{"compound": "tetragonal TmMn2Ge2", "space_group": "#139", "method": "HSE06", "density of states within about 0.2 eV of the Fermi energy [states/eV per atom]": 0.240, "spin polarisation near the Fermi level [%]": -31.36, "largest single-site spin moment (m_max) [μ_B]": 4.045, "measured": "ordered moment 6.63 μB (polycrystal, for Tm, 2 K, neutron powder diffraction)"}
{"compound": "orthorhombic W2MoCo3", "space_group": "#25", "system": "(010) biaxial strain, ε = -1.2%", "method": "r2SCAN", "density of states within about 0.2 eV of the Fermi energy [states/eV per atom]": 1.067, "E(ε) − E(0) [meV per atom]": 2.842, "mean in-plane stress σ_∥ (positive = tensile) [GPa]": -3.040}
{"compound": "monoclinic WTa4", "space_group": "#12", "method": "GAM", "density of states within about 0.2 eV of the Fermi energy [states/eV per atom]": 1.055}
{"compound": "L21 Co2MnGa", "method": "PBEsol", "density of states within about 0.2 eV of the Fermi energy [states/eV per atom]": 0.564, "average band velocity magnitude at E_F [10⁵ m/s]": 1.894, "spin polarisation near the Fermi level [%]": 74.53, "largest single-site spin moment (m_max) [μ_B]": 2.574, "measured": "ordered moment 3 μB (L21, for Mn)"}
{"compound": "rhombohedral ReSSe", "space_group": "#160", "method": "rev-vdW-DF2", "density of states within about 0.2 eV of the Fermi energy [states/eV per atom]": 0.754, "average band velocity magnitude at E_F [10⁵ m/s]": 3.227}
{"compound": "rhombohedral IrCo3Ag", "space_group": "#160", "method": "r2SCAN", "remark": "doubtful: two programs disagree under PBEsol", "density of states within about 0.2 eV of the Fermi energy [states/eV per atom]": 0.821}
{"compound": "epsilon-Ag3Sn", "space_group": "Pmmn", "system": "+1.5% shear strain between [010] and [001]", "method": "PBEsol", "density of states within about 0.2 eV of the Fermi energy [states/eV per atom]": 0.280, "E(ε) − E(0) [meV per atom]": 0.367, "tangential stress [GPa]": 0.420}
{"compound": "cubic Mn3Ga", "space_group": "#225", "system": "pressure: 3 GPa", "method": "LDA", "density of states within about 0.2 eV of the Fermi energy [states/eV per atom]": 1.182, "average band velocity magnitude at E_F [10⁵ m/s]": 1.681, "spin polarisation near the Fermi level [%]": 78.99, "largest single-site spin moment (m_max) [μ_B]": 1.885, "measured": "Mn3Ga (D0_22, I4/mmm) at ambient pressure: ordered moment 3.29 μB (for Mn, 2b site, total magnitude, tilted 21 deg from c-axis, neutron diffraction)"}
{"compound": "trigonal Cs2LiVI6", "space_group": "#164", "system": "+3% strain along [0001], no Poisson relaxation", "method": "r2SCAN", "density of states within about 0.2 eV of the Fermi energy [states/eV per atom]": 0.543, "spin polarisation near the Fermi level [%]": 99.96, "largest single-site spin moment (m_max) [μ_B]": 2.053, "E(ε) − E(0) [meV per atom]": 2.526, "axial stress under uniaxial loading (tensile positive) [GPa]": 0.643}
{"compound": "hexagonal In3AuAl3Ge2", "space_group": "#189", "system": "biaxially strained by +2.4% in the (10-10) plane, cell otherwise fixed", "method": "LDA", "density of states within about 0.2 eV of the Fermi energy [states/eV per atom]": 0.415}
{"compound": "orthorhombic Pd3Au4", "space_group": "#71", "method": "r2SCAN", "density of states within about 0.2 eV of the Fermi energy [states/eV per atom]": 0.401}
{"compound": "Cd2Hg3S3Se2", "space_group": "R-3m", "system": "on the lattice of Cd2Pb3S3Se2", "method": "r2SCAN", "density of states within about 0.2 eV of the Fermi energy [states/eV per atom]": 0.414}
{"compound": "monoclinic PdTe5", "space_group": "#12", "system": "(001) biaxial strain, ε = +2%", "method": "r2SCAN", "density of states within about 0.2 eV of the Fermi energy [states/eV per atom]": 0.126, "E(ε) − E(0) [meV per atom]": 3.640, "mean in-plane stress σ_∥ (positive = tensile) [GPa]": 0.989}
{"compound": "rhombohedral Nb4GaC2", "space_group": "#166", "system": "+2% [11-20] uniaxial strain", "method": "N12", "density of states within about 0.2 eV of the Fermi energy [states/eV per atom]": 0.425}
{"compound": "monoclinic Ti2HfMoC4", "space_group": "#12", "system": "(001) biaxial strain, ε = +1.5%", "method": "PBEsol", "density of states within about 0.2 eV of the Fermi energy [states/eV per atom]": 0.333, "E(ε) − E(0) [meV per atom]": 8.959, "mean in-plane stress σ_∥ (positive = tensile) [GPa]": 8.891}
{"compound": "hexagonal tantalum(III) nitride", "space_group": "#189", "system": "+2% [1-100] uniaxial strain", "method": "TM", "remark": "doubtful: the average over energy may be far from the value at the Fermi level itself, and can even change the other way", "density of states within about 0.2 eV of the Fermi energy [states/eV per atom]": 0.098}
{"compound": "trigonal Hf2S3Te", "space_group": "#156", "system": "at the lattice parameters of Pt2S3Te", "method": "LDA", "remark": "doubtful: it relaxed to a cell whose proportions differ from the given one's by over 8%", "density of states within about 0.2 eV of the Fermi energy [states/eV per atom]": 0.283}
{"compound": "orthorhombic K2Ga2O2TeS", "space_group": "#25", "method": "PBEsol", "density of states within about 0.2 eV of the Fermi energy [states/eV per atom]": 0.156}
{"compound": "orthorhombic Co5Ni3", "space_group": "#65", "system": "+2.25% [100] uniaxial strain", "method": "r2SCAN", "density of states within about 0.2 eV of the Fermi energy [states/eV per atom]": 0.856, "spin polarisation near the Fermi level [%]": -69.44, "largest single-site spin moment (m_max) [μ_B]": 1.939, "E(ε) − E(0) [meV per atom]": 0.988, "axial stress under uniaxial loading (tensile positive) [GPa]": 1.711}
{"compound": "monoclinic Pd3Co2In2", "space_group": "#12", "system": "(100) biaxial strain, ε = +3%", "method": "MVS", "remark": "doubtful: the average over energy may be far from the value at the Fermi level itself, and can even change the other way", "density of states within about 0.2 eV of the Fermi energy [states/eV per atom]": 0.730}
{"compound": "rhombohedral Fe3Sn2", "space_group": "#166", "system": "pressure: 3 GPa", "method": "PBEsol", "density of states within about 0.2 eV of the Fermi energy [states/eV per atom]": 0.621, "spin polarisation near the Fermi level [%]": 4.79, "largest single-site spin moment (m_max) [μ_B]": 2.027, "measured": "Fe3Sn2 (R-3m) at ambient pressure: ordered moment 2.1 μB (single crystal, for Fe, 5 K, saturation magnetization per Fe)"}
{"compound": "monoclinic AuSn4InSb4", "space_group": "#3", "system": "pressure: 4.5 GPa", "method": "r2SCAN", "remark": "doubtful: the cell's symmetry or starting geometry may have kept it from a lower structure", "density of states within about 0.2 eV of the Fermi energy [states/eV per atom]": 0.458}
{"compound": "monoclinic Sr2Ni6Sn", "space_group": "#12", "system": "-0.5% [100] uniaxial strain", "method": "HSE06", "density of states within about 0.2 eV of the Fermi energy [states/eV per atom]": 0.293, "E(ε) − E(0) [meV per atom]": 0.019, "axial stress under uniaxial loading (tensile positive) [GPa]": -0.242}
{"compound": "tetragonal YC2", "space_group": "I4/mmm", "system": "+5.4% shear strain between [100] and [001]", "method": "HSE06", "density of states within about 0.2 eV of the Fermi energy [states/eV per atom]": 0.220, "average band velocity magnitude at E_F [10⁵ m/s]": 10.49, "E(ε) − E(0) [meV per atom]": 2.553, "tangential stress [GPa]": 1.062}